DFT results

TiSnPtS6 in P-31c was studied in rev-vdW-DF2, where its formation energy equals -0.75 eV/atom.

Cd4HgSTe4 in Cm was studied in PET-OMAD-S (machine-learned potential) (remark: without LO-TO splitting), where its ω_max(Γ) equals 252 1/cm.

Within r2SCAN meta-GGA, MoTi2Ge6 in C222, No. 21 is found to have an average volume per atom of 15.5 Å3/atom.

Within DFT (PBEsol), ZnMgTe2 in Pmn2_1, No. 31 (ε_[100] = +3%, uniaxial) is found to have an energy difference ΔE with respect to the unstrained lattice of 3.635 meV atom⁻¹ and a uniaxial stress (tension positive) of 1.341 GPa.

Within HSE06 hybrid DFT, Ba2UP2O10 in C2/m (+1.5% biaxial strain in the (100) plane) is found to have an a of 12.51 Å, a b-axis lattice constant of 5.586 Å, a c of 7.148 Å, a mass density of 5.017 g/cm³, a mean nearest-neighbour (NN) spacing of 1.728 Å and a shortest center-to-vertex distance in the Ba coordination polyhedron of 2.632 Å. Measurements on Ba2UP2O10 (C2/m) find a = 12.602, b = 5.388, c = 6.953 Å (293 K, X-ray diffraction, on the paper's own axes).

Within TM, Mg3S2Se in Cm is found to have a formation energy of -1.39 eV/atom.

MoVSi in Pnma, No. 62 (lattice fixed to that of HfMoSi) was studied in DFT (PBEsol), where its DOS within ~0.4 eV of EF equals 0.974 states/eV per atom.

AgNi2S4 in P2/m, No. 10 was studied in MACE-MPA-0 (machine-learned potential), where its arithmetic mean of the Voigt and Reuss shear moduli equals 19.51 GPa, its polycrystalline Young's modulus (Hill) equals 54.03 GPa, its polycrystalline Poisson's ratio ν (Hill average) equals 0.385, its longitudinal sound velocity vl (polycrystalline) equals 4.663 km/s, its shear sound speed (polycrystalline) equals 2.020 km/s and its θD^el equals 261.5 K.

Ca3LaS4 in Cmmm was studied in LAK, where its computed band gap equals 0.00 eV.

ZnCdSSe in P6_3mc, No. 186 ((10-10) plane strained biaxially by +2%, remaining dimensions unchanged) was studied in r2SCAN0, where its computed Eg^dir equals 2.948 eV. Measurements on Cd0.5Zn0.5S0.5Se0.5 (wurtzite, P63mc) find a band gap of 2.45 eV (film, 300 K, optical transmission).

Pb5Al6 in R-3c, No. 167 was studied in r2SCAN meta-GGA, where its mass density equals 6.700 g/cm³, its mean nearest-neighbour (NN) spacing equals 2.776 Å, its a equals 12.63 Å, its c equals 12.89 Å and its mean first-shell distance ⟨R⟩ for the Pb site equals 2.873 Å.

NbRu8 in I4/mmm was studied in DFT-LDA, where its DOS within ~0.2 eV of EF equals 1.099 states/eV per atom.

Within HSE06 hybrid DFT, AgCoBa2N in P4/mmm, No. 123 is found to have an elastic stiffness c33 of 231.4 GPa, an elastic stiffness c44 of 19.79 GPa, a polycrystalline Poisson's ratio ν (Hill average) of 0.284, a longitudinal sound velocity vl (polycrystalline) of 3.928 km/s, a shear sound speed (polycrystalline) of 2.159 km/s and a θD^el of 249.5 K.

In4GaP4As in I-4m2 was studied in WC, where its formation energy equals -0.22 eV/atom.

Within PBE+U, Mn2Tl14O9 in P3, No. 143 is found to have a largest local magnetic moment (spin contribution) of 4.510 μ_B.

Within r2SCAN+D3(BJ)-ATM, C16H12N8O2 in P-1, No. 2 is found to have a hole eff. mass (directional harmonic avg.) of 3.183 m_0.

Within rVV10, C6Al2Cl10N2Se4 in P-1, No. 2 is found to have an arithmetic mean of the Voigt and Reuss shear moduli of 4.20 GPa, a polycrystalline Young's modulus (Hill) of 11.48 GPa and a polycrystalline Poisson's ratio ν (Hill average) of 0.367.

VS in Cmcm, No. 63 was studied in PET-OMat-S (machine-learned potential), where its average volume per atom equals 13.3 Å3/atom. As measured, VS (P63/mmc) has a volume of 14.21 Å³/atom (diffraction).

Within PET-OMat-S (machine-learned potential), HfVS4 in I-4, No. 82 is found to have a lowest optical phonon frequency at Γ (imaginary shown as negative) of 64.96 1/cm.

YCuSTe in R-3m was studied in DFT (PBEsol), where its hole eff. mass (directional harmonic avg.) equals 0.450 m_0.

In6S7 in P21/m (-2.25% biaxial strain in the (010) plane) was studied in PBE0 (remark: doubtful), where its computed band gap equals 1.23 eV. Measurements on unstrained In6S7 (P21/m) find a band gap of 0.75 eV (intrinsic dark conductivity).

Mo4WSc in C2/m, No. 12 (ε_[001] = +2%, uniaxial) was studied in r2SCAN meta-GGA, where its a equals 10.15 Å, its b-axis lattice constant equals 3.164 Å, its c equals 6.510 Å, its mass density equals 10.28 g/cm³, its mean nearest-neighbour (NN) spacing equals 2.722 Å and its shortest center-to-vertex distance in the W coordination polyhedron equals 2.782 Å.

CdTe in P-3m1, No. 164 was studied in r2SCAN+D3(BJ), where its elastic stiffness c13 equals 9.25 GPa, its elastic stiffness c33 equals 29.28 GPa, its elastic stiffness c44 equals 5.33 GPa and its polycrystalline Poisson's ratio ν (Hill average) equals 0.308. When CdTe (zincblende, F-43m) is measured, the Poisson's ratio is 0.41.

W2RuPt in Pmmm was studied in DFT (PBEsol), where its average volume per atom equals 14.8 Å3/atom.